Computed values

1. silver manganese aluminum sulfide (Ag2MnAlS4) [I-4], neutral vacant silver site (Va_Ag) (site 1 of 2), 32-atom cell, from the pure elements: r2SCAN+rVV10 E_form 1.3 eV
2. clinopyroxene MgGeO3 [C2/c], Pt substituting for Mg (site 1 of 2), 1 in 8: HSE06 calculated width of the largest electronic gap close to E_F 2.078 eV, calculated energy gap between occupied and unoccupied states 2.078 eV [expt.: undoped MgGeO3 (Pbca): optical gap = 5.68 eV (polycrystal, 295 K, diffuse reflectance)]
3. Ba3Pd2Zn4 intermetallic [C2/m], substitutional nickel on the zinc site (Ni_Zn) (next to 1 Pd and 2 Zn), 1 in 12: PBEsol substitution energy 0.4 eV
4. ordered W0.5Mo0.5S0.5Se1.5 [Pm]: PET-OMAD-S+D3(BJ) (machine-learned potential) formation energy per atom -0.7 eV/atom
5. calcium gold gallium germanide (CaAu2GaGe) [P4/nmm]: WC average DOS within approximately ±0.2 eV of the Fermi level 0.395 states/eV per atom
6. β-ZnMoO4, substitutional silver on the zinc site (Ag_Zn), 1 in 4: LDA (remark: doubtful: it includes the strain energy of another functional's geometry) substitution energy 3.6 eV
7. Mg3Pd3In intermetallic [R-3m]: LDA average DOS within approximately ±0.4 eV of the Fermi level 0.348 states/eV per atom
8. WTiSiC3 [P3m1]: r2SCAN+SOC average DOS within approximately ±0.4 eV of the Fermi level 0.345 states/eV per atom
9. NiSiO3 [C2/c]: HSE06 lattice constant a 10.01 Å, b-axis lattice constant 8.815 Å, lattice parameter c 5.308 Å, crystallographic density D_x 4.146 g/cm3, mean distance to the closest neighbouring atom 1.695 Å, cell angle beta (conventional cell) 112.7 degrees
10. Sn4GeC3 [Cm]: PET-OMAD-S (machine-learned potential) formation energy per atom 0.7 eV/atom
11. CoPt5Ni4 intermetallic [P4/mmm], substitutional zinc on the platinum site (Zn_Pt) (site 2 of 3), 20% Zn: WC average DOS within approximately ±0.4 eV of the Fermi level 1.292 states/eV per atom, spin polarisation of the electronic states near the Fermi level -26.49 %, net magnetic moment of the simulation cell (spin only) 4.432 Bohr magnetons, largest local magnetic moment (spin contribution) 1.895 Bohr magnetons
12. lanthanum iridium copper phosphide (La2Ir3CuP4) [P-4m2], neutral copper-on-lanthanum antisite defect (Cu_La), 30-atom cell: r2SCAN average DOS within approximately ±0.4 eV of the Fermi level 0.388 states/eV per atom